DFT results

## AsH₃/rutile SnO₂(110), hydroxylated (terminal OH: 4.7 nm⁻², bridging OH: 4.7 nm⁻²), coverage 0.78 per nm², intact
r2SCAN+rVV10 results
remark: not checked against measurements; depends on the slab's thickness
adsorption energy (negative if bound): -0.26 eV

## non-crystalline Hf₂Si₂O₅N₂, reaction Si-N + H2O → Si-OH + H-N of one molecule with one Si-N bond, at one 1.69 Å bond picked for a low transition state, with the attacked Si bonded to 3 O and 1 N, and the leaving N to 1 Si and 3 Hf at angles of 95°, 97° and 138° to the bond
r2SCAN+rVV10 results
remark: not checked against measurements; a learned potential made the glass; other bonds change too; the search is unsure in glasses with a metal
energy of the molecule beside the bond before it reacts (relative to the free gas and the empty glass): -0.78 eV

## clean Ru(0001), C atom (bonded to 2 O and C) of intact adsorbed acetic acid, coverage 0.99 per nm²
r2SCAN ΔSCF on r2SCAN+rVV10 geometries results
core-level C 1s binding energy (from the Fermi level, calibrated to one measured line): 287.62 eV

## silicon, Hf at an interstitial site (Hfᵢ), charge +1, spin 3/2, about Td symmetry, nucleus: Si with 4 Si at 2.32 to 2.35 Å, 4.84 Å from the atom with the most spin, mean of 4 alike
HSE results
net spin on the atom (in its Voronoi cell): 0.015 electrons
net s spin on the atom (in its PAW sphere): 0.003 electrons
net d spin on the atom (in its PAW sphere): 0.002 electrons

## Rh (fcc) sigma-9 (114)[11̄0] symmetric tilt boundary containing S, one solute atom per 1.23 nm²
r²SCAN results
remark: only its sign was checked against measurements; the host has moments that may be an artifact; the fracture surfaces are metastable
Rice-Wang change in the work of separation per solute atom (negative if embrittling) (solute left where the cleavage finds it): -1.89 eV
change in the work of separation per area (solute left where the cleavage finds it): -0.25 J/m²

## Ca-doped tetragonal (P42/nmc) HfO₂ with Ca on 6.25% of cation sites and compensating vacancies on 3.12% of O sites, clamped to the polar phase's (111) plane at -2% biaxial strain, in its own lowest orientation, one quasi-random Hf30Ca2O62 cell
HSE06 on r2SCAN+rVV10 geometries results
remark: not checked against measurements; the tetragonal cell is distorted, and is tetragonal only on average
calculated band gap (counting any defect levels): 5.7 eV

## alpha-zirconium monosilicide, axes b < c < a
r²SCAN results
lattice constant a: 7.008 Å
lattice constant b: 3.793 Å
lattice constant c: 5.316 Å
experiment: a = 6.993, b = 3.784, c = 5.3 Å (powder, Debye-Scherrer XRD, on the paper's own axes)

## alpha-gallium oxide (R3̄c, rhombohedral), Gd atom occupying a Ga lattice site (GdGa), in the growth that favours it most, with chemical potentials relative to the elements of -4.96 eV for Gd and -0.17 eV for Ga
r2SCAN with HSE06 band edges results
remark: the guest's 4f shell is frozen; not checked against measurements
formation energy with Fermi level at valence band top (charge +2): 1.53 eV
formation energy with Fermi level at valence band top (charge 0): 2.23 eV
formation energy with Fermi level in mid gap: 2.23 eV

## bare Mo(110) versus amorphous SiO2 with 4.1 OH per nm², initial uptake of trimethylindium with no inhibitor, precursor at 10 Pa
transition-state theory on rev-vdW-DF2//r2SCAN+rVV10 (no better than guessing on published processes) results
remark: this method missed its lab check on sticking probabilities; first steps on ideal surfaces, not a film's selectivity; one patch of a glass that a learned potential made; the slab has a lower form; this approach missed its lab check on selectivity; uptake on Mo(110) may be too high
log10 of the uptake rate on Mo(110) over that on SiO2 (150 °C): 0.1
log10 of the uptake rate on Mo(110) over that on SiO2 (250 °C): 0.6
log10 of the uptake rate on Mo(110) over that on SiO2 (350 °C): 1.2

## the gas-phase reaction [Li(NMe2)]2 → 2 Li(NMe2)
CCSD(T)//PBE0-D3(BJ) results
remark: not checked against measurements
dissociation enthalpy at 298 K: 232.9 kJ/mol

## Si-terminated MnP-type RhSi(011) with one Si atom replaced by Cl at a depth of 2.6 Å, axes b < a < c
rev-vdW-DF2 results
height of Cl above the clean surface's top atoms: -2.54 Å
displacement of Cl from the lattice site: 0.10 Å
distance from Cl to the nearest Rh: 2.42 Å
distance from Cl to the nearest Si: 2.81 Å
Bader charge of Cl: -0.40 e
largest displacement of a host atom: 0.54 Å

## Ge-doped wurtzite Al₀.₇₅Sc₀.₂₅N with Ge on 12.5% of cation sites and charge-compensating vacancies on 4.17% of cation sites, stress-free, one quasi-random Al28Sc12Ge6N48 cell, lowest unconstrained path found for polarization reversal in 48 formula units
HSE06 on r2SCAN+rVV10 geometries results
calculated band gap (at the transition state): 3.7 eV

## otherwise H-terminated Si(001)-(2×1), reaction Ge2H6(g) → GeH3* + GeH3* (dissociative adsorption; GeH3 goes to the Si atom and GeH3 to the As atom) at the two atoms of one dimer (bare Si and bare As), 2.36 nm² cell
transition-state theory on HSE06-D3(BJ)//r2SCAN+rVV10 with a ωB97M-V cluster correction results
remark: r2SCAN+rVV10 missed its lab check on barriers
log10 of the rate constant of crossing the barrier in s⁻¹ (from the adsorbed state, 800 °C): 9.1
log10 of the rate constant of crossing the barrier in s⁻¹ (from the adsorbed state, 1000 °C): 9.7

## Ti(CH₃)Cl₃* + SiCl₃* → Ti(CH₃)Cl₂* + SiCl₄* step on the (111) surface of C54-phase TiSi₂ with Si termination
r2SCAN+rVV10//rev-vdW-DF2 results
remark: the same calculation in rev-vdW-DF2 missed its lab check; only an estimate, as no saddle converged
activation barrier from the separately adsorbed reactants: 1.39 eV

## cyclo[CH₂CH₂CH₂CH₂CHCH]* to cyclo[CH₂CH₂CH₂CHCHCH]* + H* over Ru/Si-terminated CsCl-type RuSi(110)
harmonic transition-state theory on rev-vdW-DF2 results
remark: this method missed its lab check on barriers
log10 of the forward rate constant in s⁻¹ (200 °C): 5.0
log10 of the forward rate constant in s⁻¹ (300 °C): 6.3
log10 of the forward rate constant in s⁻¹ (400 °C): 7.3
log10 of the backward rate constant in s⁻¹ (300 °C, per site at unit coverages): 8.0
log10 of the reaction probability per collision from the gas (300 °C): -3.1

## tungsten (Im3̄m, cubic), N interstitial migration
r2SCAN+rVV10 on rescaled r2SCAN geometries results
remark: the same calculation in r2SCAN missed its lab check on diffusivities
migration barrier for diffusion in three dimensions (without zero-point energy): 0.88 eV
migration barrier for diffusion in three dimensions (with zero-point energy from r2SCAN): 0.86 eV

## carbon (Fd3̄m, cubic), in tension along [210], other stresses relaxed
r²SCAN results
volume change (at 15% tensile strain): 13.5 %
volume change (at 17.5% tensile strain): 15.8 %

## HfF4(100) with one added HfF4 unit, reaction Hf* + 4 F* + 2 HCl(g) → HfF2Cl2(g) + 2 HF(g) at the added Hf atom (originally bonded to 6 F), 1.52 nm² cell
r2SCAN+rVV10 results
remark: this method missed its lab check on which materials etch
overall reaction energy per atom removed: 2.48 eV

## surface reaction Al(CH₃CH(CH₂)CH₃)F(ads) → Al(CH₃CH(CH₂)CH₃)(ads) + F(ads) on Al₃Ta(110) with Al termination
optB88-vdW//rev-vdW-DF2 results
remark: this method puts whole depositions too far uphill
reaction energy (each species adsorbed separately): 0.66 eV

## gaseous RhH(acac)(CH3), acac: acetylacetonate
ωB97X-D3(BJ) results
dipole moment: 2.60 D

## α-quartz silica, Ga atom occupying a Si lattice site adjacent to H at an interstitial site (Ga_{Si}–Hᵢ), net spin 1 μB at charge -1 and 0 μB at charge -2, in a metastable form at charge -1
DD-r2SCAN results
remark: one charge is never the lowest (negative U); the pair isn't bound at some charges; such values missed their lab check
vertical emission energy if radiative (electron capture at charge -1): 0.32 eV
vertical photoionization energy (electron release from charge -2): 5.69 eV
vertical emission energy if radiative (hole capture at charge -2): 4.89 eV
vertical photoionization energy (hole release from charge -1): 10.26 eV

## amorphous mixed oxide of indium, gallium and zinc in the atomic proportions 1:3:2, Ga atom (bonded to 4 O; to 5 O without the defect; 3.61 Å from the defect) at an O vacancy holding two H (charge 0; as two H on metals; the missing O was bonded to 2 In, 1 Ga and 1 Zn; nearest metals In at 1.6 Å, Ga at 1.8 Å, Zn at 2.7 Å, In at 3.3 Å and Ga at 3.8 Å)
HSE06 on r2SCAN geometries results
remark: such values missed their lab check; a learned potential made the glass; the structure isn't a minimum in HSE06; includes a lasting rearrangement of the glass
quadrupole coupling C_Q of ⁷¹Ga: -15.1 MHz

## a-HfO₂ slab with 6.7 surface OH per nm², full inhibitor layer of benzenethiol (bound by PhSH + OH* → C6H5S* + H2O), 1.19 nm² cell, 4.2 molecules per nm²
optB88-vdW//r2SCAN+rVV10 results
remark: r2SCAN+rVV10 missed its lab check on layers' densities and losses; one patch of a glass that a learned potential made; the full layer is unfavourable at 200 °C and 100 Pa
mean reaction energy per molecule: -0.10 eV
reaction energy of putting back the most weakly held molecule: 0.24 eV

## gas-phase silylation Si(CH3)3(N(CH3)2) + Si2H6 → CH3Si(CH3)2SiH3 + SiH3N(CH3)2
ωB97X-D3(BJ) results
Si-N distance (reacting bond in the first reactant): 1.74 Å
Si-N Mayer bond order (reacting bond in the first reactant): 1.07
Hirshfeld charge on the Si in the first reactant: 0.41 e
Si-Si distance (reacting bond in the second reactant): 2.33 Å
Si-Si Mayer bond order (reacting bond in the second reactant): 0.95
Hirshfeld charge on the Si at the reaction site in the second reactant: 0.2 e